compound	symmetry	functional	result	experimental value
BaZrWO$_{6}$	P6$_{3}$22, #182	r²SCAN	magnetic moment 0.00 μB per atom	-
Cu3TeS3Cl	R3m	GGA-PBE	density 4.53 g/cm³; energy above competing phases 28 meV/atom; cohesive energy 3.18 eV/atom	-
potassium hexafluorotitanate(IV)	P$\bar{3}$m1, #164	r2SCAN+U	volume 14.4 Å³ per atom	volume 14.63 Å³/atom (diffraction)
LaBr$_{2}$F	P6$_{3}$/mmc, #194	diffusion Monte Carlo on cohesion (with LDA's fixed nodes)	cohesive energy by diffusion Monte Carlo 4.92 eV per atom	-
Ba3MgTa2O9	P-3m1	DD-r2SCANH with spin-orbit coupling	computed band gap 5.77 eV	-
Hf$_{7}$Ti$_{5}$Sb$_{4}$As$_{2}$	Immm, #71	r²SCAN	density 10.08 g/cm³; energy above competing phases 31 meV/atom; cohesive energy 5.34 eV/atom; states at Fermi level 0.47 per eV per atom	-
W4MoGaB2	I4/mcm	r²SCAN	bulk modulus 298 GPa	-
BiAuO$_{2}$	C2/c, #15	r²SCAN	formation energy -0.76 eV per atom	-